DFT results

Task: estimate the r2SCAN+rVV10 result for Mn5As2Te2 (P-4m2).
Answer: mean atomic volume 23.9 A^3/atom

Q: What does r2SCAN+rVV10 give for CaC2As2 (P-1)?
A: The formation energy from the elements is -0.48 eV per atom.

Measurements on BaMnO3 (P63/mmc) find a volume of 13.54 Å³/atom (diffraction).
Q: What does r2SCAN meta-GGA give for BaMnO3 (barium manganese trioxide) (P-6m2)?
A: The mean atomic volume is 12.9 A^3/atom.

Task: estimate the r2SCAN+U+rVV10 result for NiSb3O6 (P42).
Answer: highest magnetic moment on any atom 1.69 μ_B, μ_0M 0.00 T and FM stabilisation energy against the most favourable competing order -4 meV per magnetic atom

Task: estimate the r2SCAN meta-GGA result for BaMn3FeF11 (R3c).
Answer: K_0 71 GPa

Task: estimate the r2SCAN meta-GGA result for MAX-phase Cr2GaN.
Answer: K_0 152 GPa

Task: estimate the r2SCAN+U result for CaAgCoF6 (Pmmm).
Answer: highest magnetic moment on any atom 3.12 μ_B, μ_0M 0.00 T and FM stabilisation energy against the most favourable competing order -48 meV per magnetic atom

Q: What does r2SCAN+D4 give for a (111)-oriented Li2CdGe surface (Fm-3m)?
A: The E_surf is 0.69 J/m^2.

Task: estimate the r2SCAN meta-GGA result for Co2Ge3S8 (P-4).
Answer: total magnetic moment per atom 0.00 Bohr magnetons per atom

Q: What does G0W0@HSE06 with spin-orbit coupling give for rock-salt germanium monoselenide?
A: The signed inversion gap at the G0W0 level (negative when bands are inverted) is 0.11 eV, the energy margin of the class assignment at the G0W0 level is 0.11 eV and the lasting inversion energy E_inv at the G_0W_0 level is 0.11 eV.

Q: What does r2SCAN meta-GGA give for Nb4Fe7Ge (P-3m1)?
A: The calculated band gap is 0.00 eV.

Task: estimate the r2SCAN meta-GGA result for Ba2FeCo3As4 (Cm).
Answer: highest magnetic moment on any atom 2.73 μ_B, μ_0M 0.00 T and absolute DOS spin polarization at E_F 0.00 %

Task: estimate the r2SCAN+U result for LiCrB2O4(OH)2 (C2/c).
Answer: calculated band gap 3.48 eV

Task: estimate the r2SCAN meta-GGA result for Mn6UO12 (P-1).
Answer: ρ_calc 5.84 g/cm^3, formation energy ΔE_cp relative to the most competing phases 71 meV atom⁻¹ and cohesive energy per atom 5.37 eV per atom

Task: estimate the r2SCAN+rVV10 result for GaAl2MoTe6 (P1).
Answer: mean atomic volume 29.7 A^3/atom

Experiment gives W2B (I4/mcm) a volume of 12.26 Å³/atom (diffraction).
Task: estimate the r2SCAN meta-GGA result for W2B (tungsten hemiboride) (Fddd).
Answer: mean atomic volume 12.3 A^3/atom

Q: What does r2SCAN+U give for Ga3VO6 (C2/c)?
A: The formation energy from the elements is -2.27 eV per atom.

Task: estimate the r2SCAN+rVV10 result for Y2ZnNiSe5 (Pm) (remark: the magnetic order is undecided).
Answer: highest magnetic moment on any atom 1.45 μ_B, μ_0M 0.00 T and FM stabilisation energy against the most favourable competing order 0.0 meV per magnetic atom

Q: What does r2SCAN+rVV10 give for a (110)-oriented monoclinic lead(II) chromate surface (no spin)?
A: The E_surf is 0.40 J/m^2.

Task: estimate the G0W0@HSE06 result for CrMoO3 (R3c) (start: HSE06).
Answer: G₀W₀(HSE06) fundamental gap 2.61 eV, G0W0/HSE06 lowest spin-allowed direct bandgap 3.61 eV, spin splitting of the conduction band edge (HSE06+G0W0) 0.86 eV and VBM exchange splitting ΔE_ex (G₀W₀/HSE06) 1.76 eV

Q: What does r2SCAN meta-GGA give for a (0001)-oriented MgVCr2C2 surface (P63/mmc)?
A: The E_surf is 1.47 J/m^2.

Q: What does r2SCAN+U give for Co3(AsO4)2 (cobaltous arsenate) (Cmce)?
A: The total magnetic moment per atom is 0.00 Bohr magnetons per atom.

Task: estimate the r2SCAN meta-GGA result for Ni2Mn3O8 (C2/m).
Answer: highest magnetic moment on any atom 2.49 μ_B and FM stabilisation energy against the most favourable competing order -86 meV per magnetic atom

Q: What does r2SCAN meta-GGA give for CaMnHf2Se6 (R3)?
A: The total magnetic moment per atom is 0.00 Bohr magnetons per atom.

Task: estimate the r2SCAN meta-GGA result for the (110) surface of WRe (Fd-3m).
Answer: work function Φ 5.01 eV

Experiment gives In2S3 (R-3c) a volume of 21.83 Å³/atom (diffraction).
Q: What does r2SCAN meta-GGA give for In2S3 (indium sulphide) (R-3)?
A: The mean atomic volume is 23.1 A^3/atom.

Q: What does r2SCAN meta-GGA give for AuGaHfO3 (P21/c)?
A: The ρ_calc is 10.23 g/cm^3, the formation energy ΔE_cp relative to the most competing phases is 70 meV atom⁻¹ and the cohesive energy per atom is 5.96 eV per atom.

Task: estimate the HSE06 hybrid DFT result for magnesite (magnesium carbonate).
Answer: calculated band gap 7.18 eV

Task: estimate the r2SCAN meta-GGA result for Co2Ni3B2 (C2/c).
Answer: mean atomic volume 9.2 A^3/atom

Task: estimate the r2SCAN meta-GGA result for ScTiSi (I4/mmm).
Answer: total magnetic moment per atom 0.52 Bohr magnetons per atom

Task: estimate the r2SCAN meta-GGA result for CaIrO4 (Pbcn).
Answer: formation energy from the elements -1.65 eV per atom

Q: What does r2SCAN+rVV10 give for the (116) surface of NbMn2 (I4/mmm)?
A: The work function Φ is 3.93 eV.